When YGaTe2 (Amm2) is calculated with MS-PBEl, the formation energy is -1.0 eV per atom.
We ran PET-OMat-S (machine-learned potential) on NbCr₂Si (Ama2) and found that its formation energy is -0.2 eV per atom.
We ran PBEsol on TaNb2N3 (Imm2) (remark: doubtful: two programs disagree under PBEsol) and found that its formation energy is -1.3 eV per atom.
When Cs₂InAs (Amm2) is calculated with PBEsol+D3(BJ), the formation energy is -0.3 eV per atom.
We ran PET-OMAD-S (machine-learned potential) on MgHgZnS₃ (Imm2) and found that its formation energy is -0.8 eV per atom.
We ran SevenNet-l3i5 (machine-learned potential) on FePt3 (I4/mmm) and found that its formation energy is -0.1 eV per atom. As measured, FePt3 (Pm-3m) has a formation enthalpy of -82.6 kJ/mol (give or take 0.024).
We ran PET-OMat-S (machine-learned potential) on NiCu₂Pt (P4/mmm) and found that its formation energy is -0.1 eV per atom.
We ran r2SCAN on cesium hexachlororuthenate(IV) (Fm3̄m) (remark: doubtful: the run may have ended in a false, metastable or unconverged electronic or spin state) and found that its formation energy is -1.5 eV per atom.
When ordered In₀.₂₅Ga₀.₅Al₀.₂₅P (Pm) is calculated with WC (remark: doubtful: it includes the strain energy of another functional's geometry), the formation energy is -0.4 eV per atom.
We ran LDA on BiSeO (I4/mmm) (remark: doubtful: it includes the strain energy of another functional's geometry) and found that its formation energy is -0.9 eV per atom.
We ran r2SCAN+rVV10 on Hf₂RhAu₃ (P4mm) (remark: doubtful: it includes the strain energy of another functional's geometry) and found that its formation energy is -0.7 eV per atom.
We ran vdW-DF3-opt2 on AuInSn (Pmn2₁) (remark: doubtful: it includes the strain energy of another functional's geometry) and found that its formation energy is -0.1 eV per atom.
We ran PET-MAD-S 1.6 (machine-learned potential) on ordered Hf₀.₅Zr₀.₅S₁.₅Te₀.₅ (P3m1) (remark: doubtful: it includes the strain energy of another functional's geometry) and found that its formation energy is -1.6 eV per atom.
When AgAuCuSbSe₄ (I4̄) is calculated with BEEF-vdW, the formation energy is -0.1 eV per atom.
We ran rVV10 on SbNTe (P2₁/c) and found that its formation energy is 0.0 eV per atom.
When Mg₂PtGaO₆ (R3) is calculated with MACE-MPA-0 (machine-learned potential), the formation energy is -1.8 eV per atom.
When LaRhGe (I4₁md) is calculated with revTPSS (remark: doubtful: it includes the strain energy of another functional's geometry), the formation energy is -0.9 eV per atom.
We ran SOGGA on FeRh₄ (I4/m) (remark: not the ground state) and found that its formation energy is 0.0 eV per atom.
When silver tungsten sulfide (I4̄2m) is calculated with RPA@r2SCAN, the formation energy is -0.4 eV per atom.
We ran MS0 on PbGe₃Si₂N₈ (R3̄m) and found that its formation energy is 0.1 eV per atom.
When TaAsO (P21/c) is calculated with LDA (remark: doubtful: it includes the strain energy of another functional's geometry), the formation energy is -1.5 eV per atom.
We ran PBEsol on ZnAl2SiO6 (R3) and found that its formation energy is -2.7 eV per atom.
We ran RPA@r2SCAN on AlB2-type ZrB2 (P6/mmm) and found that its formation energy is -1.1 eV per atom. Experiment gives it a formation enthalpy of -1.115 eV/atom (C32, 298 K).
We ran MS-B86bl on SrGe2Se3 (P-3m1) and found that its formation energy is -0.7 eV per atom.
We ran mBEEF on Al₅B₂P₂Sb₅ (R3m) (remark: doubtful: it includes the strain energy of another functional's geometry) and found that its formation energy is 0.0 eV per atom.
When Al4BAs5 (R3m) is calculated with HSE06, the formation energy is -0.4 eV per atom.
When Hf₂GaC (P6₃/mmc) is calculated with mBEEF, the formation energy is -0.8 eV per atom.
We ran WC on ordered CsGeTe₀.₅Se₀.₅S₂ (P1) (remark: doubtful: it includes the strain energy of another functional's geometry) and found that its formation energy is -0.6 eV per atom.
When SrCuH₃ (Cmc2₁) is calculated with r2SCAN, the formation energy is -0.4 eV per atom.
We ran MS0 on Ti6N (P-31m) and found that its formation energy is -0.6 eV per atom.
When HfPt₅Al₄ (P4/mmm) is calculated with HSE06, the formation energy is -1.1 eV per atom.
We ran PBEsol on ordered CdS₀.₈Te₀.₂ (I4̄m2) and found that its formation energy is -0.6 eV per atom.